Crystal	Space group	System	Functional	Remark	Calculated lowest direct band-gap energy E_dir [eV]	expt.
Ba2TiPbO6 (barium titanium lead oxide)	Amm2	-	PBE0	-	3.222	-
ordered Ge0.25Si0.75	Pmn21	(001) in-plane biaxial strain of +1.5%	DFT (PBEsol)	-	0.300	-
AlB5N3Sb3	C2	-	HSE06@PBE	-	1.463	-
SiC	R3m	-	optB88-vdW	-	1.534	SiC (cubic, F-43m): smallest direct gap = 6.0 eV (300 K)
ordered Ga0.5Al0.5P0.5As0.5	P3m1	(0001) in-plane biaxial strain of -1%	HSE06@PBE	-	2.138	-
Mo4SSe7	Cm	-	HSE06@PBE	-	1.590	-
LiSbSe2	-	2D sheet, under an in-plane biaxial strain of +1%	HSE06+D3(BJ)	doubtful: the gap is so narrow that the bands may be crossed or inverted	0.143	-
MgBeZn2S4 (magnesium beryllium zinc sulfide)	R3m	+2.4% [1-100] uniaxial strain	LDA (VWN)	-	2.449	-
Cd2Ga2O5 (cadmium gallium oxide)	P-3m1	at 4 gigapascals	vdW-DF2	-	0.560	-
β-TaNO	-	-2.4% [001] uniaxial strain	HSE06@PBE	-	3.332	unstrained TaNO (P21/c): smallest direct gap = 2.67 eV (powder, optical)
ordered AlTe0.25Se0.25S0.5	P3m1	at 6 gigapascals	HSE06@PBE	-	2.111	-
ordered In0.5Ga0.5Te	P-6m2	(0001) in-plane biaxial strain of +0.8%	r²SCANh	-	0.990	-
SnGeTe2	Cm	+2.4% shear strain between [001] and [010]	GW (G₀W₀@PBE)	-	0.380	-
ZrSSe	-	2D sheet	DFT (PBE)	-	0.694	-
In2Al3N5	R3m	-	DFT (PBEsol)	-	0.944	-
Hg2HfSe4 (mercury hafnium selenide)	I-4	-	HSEsol	-	2.273	-
K2PtC2 (potassium platinum carbide)	P-3m1	-	GW (G₀W₀@PBE)	-	1.386	-
LaLuO3 (lanthanum lutetium oxide)	P3m1	(0001) in-plane biaxial strain of -0.75%	HSE06@PBE	-	6.481	LaLuO3 (Pnma): optical gap = 5.6 eV (at an unstated temperature, on a single crystal)
ordered In0.5Al0.5N	R3m	[0001] axis strained by +1.6%, remaining dimensions unchanged	DFT (PBE)	-	0.380	In0.5Al0.5N (alloy, wurtzite, P63mc): optical gap = 2.56 eV (film, sputtered on sapphire, degenerate n-type 10^20-10^21 cm-3, Burstein-Moss shifted)
YSc2In3N6	Cm	-	DFT (PBE)	-	1.515	-
Bi2O3 (bismuth oxide)	P-3m1	at 4.5 gigapascals	PBE0@PBE	-	3.087	Bi2O3 (β, tetragonal, P-421c) at ambient pressure: band gap = 2.58 eV
ordered In0.5Ga1.5O3	R3	-0.75% [0001] uniaxial strain	HSE06@PBE	-	3.932	In0.5Ga1.5O3 (alloy, monoclinic beta-Ga2O3 type (dominant), C2/m): band gap = 4.55 eV (film)
ordered Ga0.75Al0.25As	Amm2	-3% [001] uniaxial strain	HSE06@PBE	-	1.031	Ga0.75Al0.25As (alloy, F-43m): band gap = 1.81 eV (film, 300 K, direct, reflectivity)
ordered Zr0.5Ti0.5O2	C2/m	(010) in-plane biaxial strain of +0.75%	DFT-LDA	-	3.338	unstrained Zr0.5Ti0.5O2 (alloy, Pbcn): band gap = 3.65 eV (diffuse reflectance at room temperature)